First-principles data

At the DFT-r2SCAN level, ThIF3 in P-6m2 shows an average volume per atom of 21.7 Å³/atom.
Measurements on Ni2B (I4/mcm) find a volume of 8.82 Å³/atom (diffraction). At the DFT-r2SCAN level, dinickel boride in #12 (without spin polarization) shows an average volume per atom of 8.7 Å³/atom.
In the lab, NaBF4 (Cmcm) shows a volume of 12.11 Å³/atom (diffraction). According to DFT-PBE, sodium borofluoride in #63 has an average volume per atom of 13.9 Å³/atom.
According to r²SCAN+rVV10, Y<sub>4</sub>AsP<sub>2</sub> in #166 has an average volume per atom of 25.5 Å³/atom.
At the DFT-r2SCAN level, NaCaIr in F-43m shows an average volume per atom of 24.9 Å³/atom.
According to r²SCAN+U, MnHfV<sub>2</sub>O<sub>8</sub> in #119 has an average volume per atom of 11.9 Å³/atom.
At the r²SCAN+U+rVV10 level, Rb<sub>5</sub>Fe<sub>3</sub>Cl<sub>12</sub> in #42 shows an average volume per atom of 29.0 Å³/atom.
According to DFT-r2SCAN, BaSrNiMoO<sub>6</sub> in #216 has an average volume per atom of 12.6 Å³/atom.
At the DFT-r2SCAN level, YbAs<sub>2</sub>O<sub>4</sub>Cl in #30 shows an average volume per atom of 14.6 Å³/atom.
According to DFT-r2SCAN, CuAu-I ordered In<sub>0.5</sub>Ga<sub>0.5</sub>As in #115 has an average volume per atom of 25.5 Å³/atom.
At the DFT-r2SCAN level, Co<sub>3</sub>ZnH in #221 shows an average volume per atom of 9.4 Å³/atom.
At the DFT-r2SCAN level, CaEuSi<sub>4</sub> in #164 shows an average volume per atom of 21.4 Å³/atom.
At the r²SCAN+rVV10 level, NaLiBe2F6 in C2/c shows an average volume per atom of 9.6 Å³/atom.
At the r²SCAN+rVV10 level, K2HfI6 in Fm-3m shows an average volume per atom of 41.3 Å³/atom.
According to r²SCAN+U, NiMn(CO<sub>3</sub>)<sub>2</sub> in #148 has an average volume per atom of 9.7 Å³/atom.
At the DFT-r2SCAN level, Cs<sub>2</sub>RbAg<sub>3</sub>Sb<sub>2</sub> in #166 shows an average volume per atom of 37.0 Å³/atom.
According to r²SCAN+rVV10, PbThF<sub>6</sub> in #67 has an average volume per atom of 16.2 Å³/atom.
At the DFT-HSE06 level, ordered K<sub>1.25</sub>Na<sub>0.75</sub>O in #38 shows an average volume per atom of 18.9 Å³/atom.
Experiment gives LuAsO4 (I41/amd) a volume of 12.53 Å³/atom (diffraction). According to DFT-HSE06, scheelite-type lutetium orthoarsenate has an average volume per atom of 11.3 Å³/atom.
According to r²SCAN+rVV10, (H3O)4K3Li(SO4)4 in P1 has an average volume per atom of 10.6 Å³/atom.
According to r²SCAN+rVV10, LaY<sub>3</sub>I<sub>6</sub> in #8 has an average volume per atom of 37.8 Å³/atom.
According to DFT-r2SCAN, Na<sub>3</sub>Ag<sub>2</sub>Cu(CN)<sub>6</sub> in #12 has an average volume per atom of 16.9 Å³/atom.
According to DFT-r2SCAN, Ta<sub>5</sub>NbCN<sub>2</sub> in #8 has an average volume per atom of 13.5 Å³/atom.
According to DFT-r2SCAN, ordered ScNiAs<sub>0.5</sub>P<sub>0.5</sub> in #31 has an average volume per atom of 14.5 Å³/atom.